Calculated properties

We ran r2SCAN+rVV10 on monoclinic HgNO2 (space group #14) and found that its volume is 16.1 Å³ per atom.
When delafossite PrCuO2 is calculated with HSE06 hybrid DFT, the volume is 17.7 Å³ per atom. In experiments on it, the volume is 17.34 Å³/atom (diffraction).